Calculated properties

Compound, Symmetry, Case, Functional, Remark, Result, measured
Ba3Dy2P4S16, Pbcn, -, optB86b-vdW, -, ΔHf -1.3 eV per atom, -
calcite-type MnCO3, -, -, GGA-PBE, -, bulk modulus B 94 GPa, bulk modulus 114 GPa (rhodochrosite)
AlB2-type TiB2, P6/mmm, -, B3LYP, -, polycrystalline shear modulus G 256 GPa; aggregate Young's modulus 576 GPa; Poisson's ratio of a randomly oriented polycrystal 0.127; elastic stiffness c11 662 GPa; elastic stiffness c12 79.4 GPa; elastic stiffness c13 99.1 GPa, "shear modulus 263 GPa (isotropic average), Young's modulus 565 GPa (polycrystal, 293 K, evaluated trend of published measurements), Poisson's ratio 0.1063, C11 671 GPa (hexagonal), C12 56.5 GPa (single crystal, 300 K, rectangular parallelepiped resonance), C13 101 GPa (hexagonal)"
rock salt SrSe, -, -, RPBE, "of the electrons alone, at long wavelengths", index of refraction (n) 2.23; birefringence 0.000, refractive index 2.22 (at 589 nm)
Nb2AlC MAX phase, P63/mmc, -, RPBE, without LO-TO splitting, highest optical phonon frequency at Γ 623 1/cm, -
HoAu2, I4/mmm, -, r2SCANh, -, cell length a 3.694 angstrom; unit-cell parameter c 8.946 angstrom, "a = 3.677, c = 8.94 Å (MoSi2 type)"
demicheleite-(Cl) (BiSCl), Pnma, on the r2SCAN+rVV10 structure, B3LYP, it relaxed far from the starting structure, theoretical smallest valence-to-conduction band separation at the same k-point 3.06 eV, band gap 1.89 eV (experimental value quoted from Springer Materials)
wolframite NiWO4, -, -, PBE+D3, -, maximum phonon frequency at Γ with the non-analytical term correction 824 1/cm, -
cubic perovskite LiBaF3, -, -, r2SCAN+D4, -, theoretical band gap Eg 7.4 eV, band gap 9.8 eV
Ba5(BO3)3F, Pnma, -, optB88-vdW, -, cell length a 7.594 angstrom; unit cell dimension b 14.831 angstrom; unit-cell parameter c 10.324 angstrom, "a = 7.608, b = 14.83, c = 10.287 Å (orthorhombic, Sr5(BO3)3F type, Pnma setting, X-ray diffraction, on the paper's own axes)"
γ-CuCl, -, -, r2SCANh, -, TO(Γ) frequency 158 1/cm, "zone-centre TO phonon 166 cm⁻¹ (zinc blende, 190 K, Raman)"
Mg3Al2Si3O12, Ia-3d, -, optB88-vdW, -, cell length a 11.522 angstrom, "a = 11.459 Å (298 K, X-ray powder diffraction at 25 °C)"
YCd4O(BO3)3, Cm, -, PBE+D3, -, cell length a 7.957 angstrom; unit cell dimension b 15.804 angstrom; unit-cell parameter c 3.502 angstrom; β 99.96 degrees, -
CeRhAs, Pnma, -, revPBE+D3, -, polycrystalline shear modulus G 51.7 GPa; aggregate Young's modulus 137 GPa; Poisson's ratio of a randomly oriented polycrystal 0.327; elastic stiffness c11 144 GPa; elastic stiffness c12 80.9 GPa; elastic stiffness c13 98.7 GPa, -
Ga4SnS7, Pc, -, r2SCAN+D4, -, ΔHf -0.8 eV per atom, -
La10OSe14, I41/acd, -, r2SCAN+D3, -, ΔHf -2.5 eV per atom, -